Compound	Space group	System	Method	Remark	Result	expt.
Rb2AuH5	I4mm	(001) biaxial strain, ε = +2.4%	WC	-	wavenumber of the lowest-lying optical phonon at the Brillouin zone centre (negative if imaginary) 66.33 cm⁻¹	-
ZnSiN2	R3m	-	r2SCAN	-	wavenumber of the lowest-lying optical phonon at the Brillouin zone centre (negative if imaginary) 173.4 cm⁻¹	-
Sc3AuZn3Si2	P-62m	-	r2SCAN	-	basal-plane resistivity due to electron-phonon scattering at 300 K 31.94 uOhm cm; ρ_c (phonon-limited, 300 K) 15.72 uOhm cm; electron-phonon coupling constant λ 0.135; electronic mean free path at T = 300 K 14.71 nm	-
ordered K0.5Na1.5S	P-4m2	-	PBEsol	-	electron band mass 0.30 m₀	-
NaCuS	P-6m2	-	SG4	-	volume per atom 18 Å³ per atom	-
Mg2GeO4	I-42d	-	r2SCAN+D3(BJ)-ATM	-	mean clamped-ion dielectric constant 2.849; long-wavelength index of refraction (isotropic average) 1.688; optical anisotropy Δn (n_e − n_o) -0.013	Mg2GeO4 (Fd-3m): refractive index = 1.769 (powder, at 589 nm, grain immersion in white light)
CdZnGeO4	Imma	-	r2SCAN	-	crystal density 6.424 g cm⁻³; mean distance to the closest neighbouring atom 1.961 Å; cell parameter a 6.035 Å; b 6.056 Å; c-axis lattice parameter 8.896 Å; ⟨d⟩ from the Ge site to its 6 NNs 1.955 Å	-
BeLi2Cl4	I-42m	keeping the BeLi2Br4 lattice	r2SCAN+SOC	-	calculated band-gap energy 6.2 eV	-
PtNi5	P-6m2	(0001) biaxial strain, ε = +0.75%	HSE06	doubtful; without LO-TO splitting	highest-frequency Γ mode without LO–TO splitting 268 cm⁻¹	-
FeAu5	Cmmm	-	r2SCAN+rVV10	-	electronic density of states near the Fermi level (within about 0.2 eV) 0.431 states/eV per atom; electron spin polarization in an energy window around E_F -42.33 %; maximum local spin moment 3.412 μB	-
NaCaLuH6	P-6	-	PBEsol	-	θ_D from the mean sound velocity 455.3 K	-
TaV2W2Mo	Amm2	-	r2SCAN	-	crystal density 13.50 g cm⁻³; mean distance to the closest neighbouring atom 2.636 Å; cell parameter a 3.133 Å; b 4.479 Å; c-axis lattice parameter 13.09 Å; V-site bond distance averaged over the first neighbor shell 2.802 Å	-